| Formula | Space group | Case | observed | Theory | Remark | Result |
|---|---|---|---|---|---|---|
| diamond cubic Si | - | (111)-oriented surface, 15.7 Å film, hydrogen-capped | - | DFT (LDA) | - | surface energy γ relative to the bulk crystal and gas-phase H$_2$ 0.015 J m⁻² |
| Mg$_4$Na$_4$Sb$_3$P | Cm | - | - | MACE-MPA-0 (machine-learned potential) | - | transverse sound velocity v$_t$ of the polycrystalline aggregate 2.120 km/s; Debye temperature from elastic wave velocities 224.5 K |
| Ir$_2$CoPdSi$_8$ | Cmmm | - | - | DFT (LDA) | - | density of states N(E) averaged over approximately E$_F$ ± 0.4 eV 0.261 states/eV per atom |
| hafnon (HfSiO$_4$) | - | - | volume 10.73 Å³/atom (diffraction) | SevenNet-l3i5+D3(BJ) (machine-learned potential) | - | average volume per atom 10.8 Å3/atom |
| Nb$_4$Se$_3$S$_5$ | - | nanosheet | - | DFT-PBE | doubtful: it includes the strain energy of another functional's geometry | ΔE$_{mix}$ vs. isostructural 2D NbS$_2$ and 2D NbSe$_2$ -4.624 meV per atom |
| MgO | Fm-3m | (110) surface, 13.4 Å film | MgO (Fm-3m): ionisation energy 6.7 eV (MIES) | DFT (LDA) | - | E$_{vac}$ − E$_{VBM}$ 4.60 eV |
| clinopyroxene MgGeO3 | C2/c | (001) surface, 5.1 Å film | - | PBE+D3(BJ) | doubtful: it includes the strain energy of another functional's geometry | surface energy 1.38 J m⁻² |
| In$_{2}$GaAlN$_{4}$(11-20) surface | No. 156 | film 6.7 angstroms in thickness | - | DFT-PBE | - | mean nearest-neighbour distance 1.963 Å; geometric slab thickness excluding atomic radii 5.594 Å; shortest interatomic distance 1.814 Å |
| GaCsSe$_3$ | P2$_1$/c | - | a = 7.727, b = 13.014, c = 6.705 Å (X-ray diffraction, on the paper's own axes) | DFT-PBE | - | theoretical density 4.099 g/cm³; mean nearest-neighbour distance 2.676 Å; lattice parameter a 7.943 Å; lattice constant b 13.30 Å; c 6.978 Å; angle between the a and c axes of the conventional cell 104.9 degrees |
| AlGaN$_2$ | P3m1 | (11$\bar{2}$0)-oriented surface, 4.8 Å film | - | HSE06@PBE | - | calculated band-gap energy 2.70 eV |
| Ta$_2$HfO$_6$ | I4/mmm | - | - | DFT-PBEsol | - | density of states N(E) averaged over approximately E$_F$ ± 0.2 eV 0.964 states/eV per atom |
| SO6I2 | C2/c | sheet, 2 layers | - | PBE+D3(BJ) | - | E$_{vac}$ − E$_{VBM}$ 7.28 eV |
| Pt$_3$TiSSe$_7$ | P3m1 | - | - | PBE+D3(BJ) | doubtful | density of states N(E) averaged over approximately E$_F$ ± 0.4 eV 0.283 states/eV per atom; spin polarisation in the vicinity of the Fermi level 14.38 % |
| alpha-Bi | - | (11$\bar{2}$0)-oriented surface, 4.6 Å film | - | PBEsol+D3(BJ) | - | density of states N(E) averaged over approximately E$_F$ ± 0.2 eV 0.344 states/eV per atom |
| Nb$_3$BC | Pmc2$_1$ | - | - | PET-OMAD-S (machine-learned potential) | - | bulk modulus 243 GPa |
| TaSiC2 | P3m1 | - | - | DFT-r2SCAN | - | density of states N(E) averaged over approximately E$_F$ ± 0.4 eV 0.234 states/eV per atom |